formula	space group	theory	calculated band gap [eV]	measured
BAl3N2P2	P3m1, no. 156	DFT (r2SCAN)	0.00	-
SnI4	I-42m	N12-SX	2.54	SnI4 (Pa-3): optical gap = 2.6 eV (film, UV-vis absorption)